Computed values

When monoclinic BiSbSeTe2 (P2/m) is calculated with MACE-MPA-0+D3(BJ) (machine-learned potential), the atomic volume is 31.1 Å³ per atom.

As measured, GaN (P63mc) has a C33 of 398 GPa (wurtzite, single crystal, bulk), a C44 of 101 GPa (wurtzite), a Poisson's ratio of 0.18 (single crystal, 298 K), a microindentation hardness of 10.2 GPa (wurtzite), a longitudinal speed of sound of 7.8 km/s (from the single-crystal elastic constants) and a transverse speed of sound of 4.44 km/s (from the single-crystal elastic constants). When hexagonal gallium(III) nitride is calculated with PBE, the C33 is 345.8 GPa, the C44 is 88.79 GPa, the isotropic Poisson ratio (VRH) is 0.250, the hardness (Vickers, empirical estimate) is 15.48 GPa, the polycrystalline longitudinal elastic wave velocity vl is 7.254 km/s and the polycrystalline transverse sound velocity is 4.190 km/s.

When orthorhombic Sr2HfTiO6 (Amm2) is calculated with PBEsol, the elastic Debye temperature θD is 514.0 K.

When trigonal Hg3STe2 (P3m1) (+1.5% uniaxial strain along [0001], other dimensions held) is calculated with PET-OMAD-S (machine-learned potential), the strain energy is 1.688 meV/atom and the applied uniaxial stress (σ > 0 for tension) is 1.122 GPa.

We ran PBE+D3(BJ) on WMo3S4Se4 (P3m1) (+1.2% biaxial strain in the (0001) plane) and found that its atomic volume is 18.9 Å³ per atom.

When tetragonal VMnNiSi (I-4m2) (at 16 GPa) is calculated with PBE, the cell parameter a is 3.941 angstrom, the c-axis lattice parameter is 5.572 angstrom, the theoretical density is 7.392 g/cm3, the mean nearest-neighbour (NN) spacing is 2.413 angstrom and the average Mn-site bond length (14 nearest neighbors) is 2.573 angstrom.

We ran PBEsol on cubic KMnH3 (Pm-3m) (spins alternating (110) planes) (remark: doubtful: the gap is so narrow that the bands may be crossed or inverted) and found that its calculated bandgap is 0.03 eV.

When orthorhombic Ta3Mo2 (Fmmm) is calculated with EAM (force field), the K0 is 218 GPa.

As measured, Ta (Im-3m) has a volume of 18.06 Å³/atom (diffraction). When body-centered cubic tantalum metal is calculated with PBE, the atomic volume is 18.2 Å³ per atom.

When rhombohedral Al5P3As2 (R3m) is calculated with GFN1-xTB (tight binding), the atomic volume is 21.5 Å³ per atom.

Experimentally, unstrained AlP (zincblende, F-43m) has a band gap of 2.41 eV (298 K, indirect). When hexagonal aluminium phosphide (P6_3mc) (on the lattice of AlAs) is calculated with HSE06@PBE, the calculated bandgap is 2.71 eV.

When tetragonal Cd2TiSiO6 (P4/mmm) is calculated with PBE (remark: doubtful: the gap is so narrow that the bands may be inverted), the hole effective mass (harmonic mean over directions) is 1.444 m_e.

When rhombohedral Mg3ZnO4 (R-3m) is calculated with PBEsol, the K0 is 167 GPa.

We ran PBE on monoclinic SnGe (P2/c) and found that its cell parameter a is 3.083 angstrom, its b-axis length is 7.958 angstrom, its c-axis lattice parameter is 4.172 angstrom, its theoretical density is 6.648 g/cm3, its mean nearest-neighbour (NN) spacing is 2.781 angstrom and its angle between the a and c axes of the conventional cell is 111.0 deg.

In the lab, SrCl2 (Fm-3m) shows a Poisson's ratio of 0.292, a longitudinal speed of sound of 4.284 km/s (fluorite, single crystal, 298 K, isotropic Hill average from single-crystal elastic constants, Brillouin scattering), a transverse speed of sound of 2.168 km/s (fluorite, single crystal, 300 K, isotropic Hill average from single-crystal elastic constants, ultrasonic pulse) and a Debye temperature of 235.7 K (fluorite, single crystal, 300 K, from elastic constants, isotropic Hill average from single-crystal elastic constants, ultrasonic pulse). When fluorite-type SrCl2 (Fm-3m) is calculated with PBE, the isotropic Poisson ratio (VRH) is 0.327, the polycrystalline longitudinal elastic wave velocity vl is 4.131 km/s, the polycrystalline transverse sound velocity is 2.094 km/s and the elastic Debye temperature θD is 227.0 K.

When TiTaRu2 (P4/mmm) is calculated with PBE, the atomic volume is 15.2 Å³ per atom.

When rhombohedral Hg2PBr (R3m) (on the lattice of Hg2PI) is calculated with PBE+D3(BJ), the mean nearest-neighbour (NN) spacing is 2.599 angstrom and the average Br-site bond length (4 nearest neighbors) is 3.082 angstrom.

Experimentally, unstrained ZnSe (F-43m) has a refractive index of 2.44 (at 2000 nm, 298 K). Experimentally, unstrained ZnSe (cubic, F-43m) has an electronic permittivity of 5.9. When zinc blende ZnSe (-0.5% biaxial strain in the (001) plane) is calculated with PBE (remark: doubtful), the average high-frequency dielectric constant is 7.466 and the polarization-averaged long-wavelength refractive index is 2.732.

We ran r2SCAN+D3(BJ) on tetragonal CdHgCl4 (P-4m2) (remark: doubtful) and found that its hole effective mass (harmonic mean over directions) is 1.009 m_e.

We ran PBEsol on B2 ScRu (Pm-3m) (-0.75% biaxial strain in the (001) plane) and found that its N(E) within ~0.2 eV of EF is 0.908 states/eV per atom, its Fermi-surface average of vF is 5.203 10⁵ m/s, its strain energy is 1.647 meV/atom and its mean biaxial stress (tension positive) is -2.220 GPa.

Experiment gives unstrained GdCu5 (P6/mmm) a volume of 15.02 Å³/atom (diffraction). We ran MACE-MPA-0 (machine-learned potential) on hexagonal GdCu5 (-1% biaxial strain in the (0001) plane) and found that its atomic volume is 15.2 Å³ per atom.

We ran GW (G₀W₀@PBE) on trigonal Al2SeS (P3m1) (+0.8% biaxial strain in the (0001) plane) and found that its calculated bandgap is 2.17 eV.

We ran rSCAN on Ca3Mg (Fm-3m) and found that its N(E) within ~0.2 eV of EF is 1.074 states/eV per atom and its Fermi-surface average of vF is 3.591 10⁵ m/s.

We ran PBEsol+D3 on orthorhombic GeSiO4 (Cmmm) (at 6 GPa) and found that its atomic volume is 8.5 Å³ per atom.